With HSE03+SOC, we obtain for hexagonal ZrAs (P6$_{3}$mc) a calculated energy gap of 0.00 eV. As measured, ZrAs (P63/mmc) has a band gap of 0 eV (metallic, no gap).
Calculations on cubic Sr$_{2}$H$_{3}$F (Pn-3m) with DSH yield a calculated energy gap of 4.28 eV.
With TASK, we obtain for In4AsSb3 (R3m) a calculated energy gap of 0.00 eV.
Calculations on monoclinic Ba$_{4}$Cd$_{2}$Sb$_{3}$P (Cm) with DFT-PBEsol yield a calculated energy gap of 0.40 eV.
With HISS+SOC, we obtain for tetragonal Sc$_{4}$Nb$_{4}$Sn$_{3}$Ge (I4mm) a calculated energy gap of 0.00 eV.
Calculations on trigonal TlCdInCl$_{6}$ (P312) with DD-r²SCANH yield a calculated energy gap of 6.05 eV.
With DFT-HSE06, we obtain for BiAsTa2O8 (P-1) a calculated energy gap of 4.01 eV.
With DFT-PBEsol, we obtain for HgGa2PbCl4 (C2/m) a calculated energy gap of 1.17 eV.
Calculations on Sr2CuO3 (Immm) (-1% uniaxial strain along [001]) with HISS yield a calculated energy gap of 0.00 eV. Experimentally, unstrained Sr2CuO3 (Immm) has an optical gap of 1.5 eV (roughly, the absorption edge, at an unstated temperature).
Calculations on tetragonal BaLaNiO$_{4}$ (I4mm) with DFT-HSE06 (remark: doubtful: the run may have ended in a false, metastable or unconverged electronic or spin state) yield a calculated energy gap of 0.00 eV.
Calculations on rhombohedral Ag$_{2}$CdSnBr$_{6}$ (R3) with AM05 yield a calculated energy gap of 1.97 eV.
Calculations on tetragonal Zn$_{5}$S$_{3}$Te$_{2}$ (I-4m2) with HISS yield a calculated energy gap of 2.49 eV.
Calculations on trigonal HfTi$_{2}$VN$_{4}$ (P3m1) with DFT-HSE06 yield a calculated energy gap of 0.00 eV.
Calculations on orthorhombic Rb$_{4}$Br$_{2}$IClF$_{4}$ (Amm2) with DFT-HSE06 yield a calculated energy gap of 3.44 eV.
Calculations on hexagonal HfVP (P-62m) with DFT-PBEsol yield a calculated energy gap of 0.00 eV.
With DD-r²SCANH+SOC, we obtain for trigonal Cs$_{2}$LiInCl$_{6}$ (P-3m1) a calculated energy gap of 7.17 eV.
With AM05, we obtain for orthorhombic Na$_{3}$Ba$_{2}$CaP$_{2}$As (Amm2) (constrained to the Na$_{3}$Ba$_{2}$CaP$_{2}$Sb lattice) a calculated energy gap of 1.06 eV.
Calculations on tetragonal BaNiZnAs$_{2}$ (I-4m2) with DFT-HSE06 yield a calculated energy gap of 0.00 eV.
Calculations on Ag2CuSn (Amm2) with SG4 yield a calculated energy gap of 0.00 eV.
Calculations on tetragonal La$_{2}$NiP$_{2}$ (I4/mmm) (under biaxial strain of +3% in the (100) plane) with DFT-r2SCAN yield a calculated energy gap of 0.00 eV.
With HSEsol, we obtain for tetragonal FePt$_{2}$Ni (P4/mmm) (-0.75% uniaxial strain parallel to [001]) a calculated energy gap of 0.00 eV.
With DFT-r2SCAN, we obtain for hexagonal YMgAl (P-62m) a calculated energy gap of 0.00 eV.
Calculations on tetragonal WTaNbRu$_{3}$ (P4mm) with HSE12 yield a calculated energy gap of 0.00 eV.
Calculations on trigonal SnSi$_{3}$ (P3m1) (-1% uniaxial strain parallel to [0001]) with evGW@r²SCAN (remark: doubtful) yield a calculated energy gap of 0.64 eV.